Computed values

Crystal	Space group	Method	Cell volume per atom [Å³ per atom]	experimental value
YHf3N5 (yttrium hafnium nitride)	#8	r2SCAN meta-GGA	13	-
FeSi3P5	#1	r2SCAN+rVV10	16	-
NaBaAlWO6	#186	r2SCAN meta-GGA	13	-
Ta4Fe3Co3Si2 (tantalum iron cobalt silicide)	#187	r2SCAN meta-GGA	13	-
vanadium dioxide	#82	r2SCAN+U	23	VO2 (P21/c): volume = 9.79 Å³/atom (diffraction)
CuInXeBr4	#82	r2SCAN+rVV10	34	-
SrY2NiO5 (strontium yttrium nickel oxide)	#63	r2SCAN+U	14	-
phosphorus pentabromide	#129	r2SCAN+rVV10	34	PBr5 (Pbcm): volume = 32.83 Å³/atom (diffraction)
NiZr2O5	P21/c	r2SCAN+U	11	-
CoNiIn3 intermetallic	#21	r2SCAN meta-GGA	18	-
silica	#205	r2SCAN0	16	SiO2 (P3221): volume = 12.58 Å³/atom (298 K, diffraction)
Sr3BiMnFeSb2O12	#9	r2SCAN meta-GGA	13	-
Ba5Tc6O18 (barium technetium oxide)	#187	r2SCAN meta-GGA	14	-
Ge5C2F2	P-1	r2SCAN+rVV10	18	-
GeWTe3	P-1	r2SCAN+rVV10	27	-
InSnBSe5	#160	r2SCAN+rVV10	24	-
Mg2Fe2Se5 (magnesium iron selenide)	#5	r2SCAN+rVV10	24	-
TaMoO4 (tantalum molybdenum oxide)	#109	r2SCAN+U	12	-
Na4Li2Co2O5 (sodium lithium cobalt oxide)	#136	HSE06 hybrid DFT	14	-
HfAlC (hafnium aluminum carbide)	#186	r2SCAN meta-GGA	14	-
NiCoIr2O6 (nickel cobalt iridium oxide)	#146	r2SCAN+U	10	-
La2In3N5 (lanthanum indium nitride)	#194	r2SCAN meta-GGA	18	-
Te2S3	#1	r2SCAN+rVV10	30	-
TlCaCd4O(OH)6F5	#6	r2SCAN+rVV10	11	-
Cu2ZnFeAl3Te8	#35	r2SCAN+rVV10	28	-
Nb12CrGa5C6	Amm2	r2SCAN meta-GGA	15	-
NiAs-type titanium arsenide	-	r2SCAN meta-GGA	18	-
ScMg2Si2 (scandium magnesium silicide)	#14	r2SCAN meta-GGA	20	-
NiHfTe4	Pmn21	r2SCAN+rVV10	27	-
iron diselenide	#113	r2SCAN meta-GGA	25	FeSe2 (Pnnm): volume = 16.48 Å³/atom (50 K, diffraction)
Cs35Au36 intermetallic	#25	r2SCAN meta-GGA	41	-
AlMo3N5 (aluminum molybdenum nitride)	#25	r2SCAN meta-GGA	10	-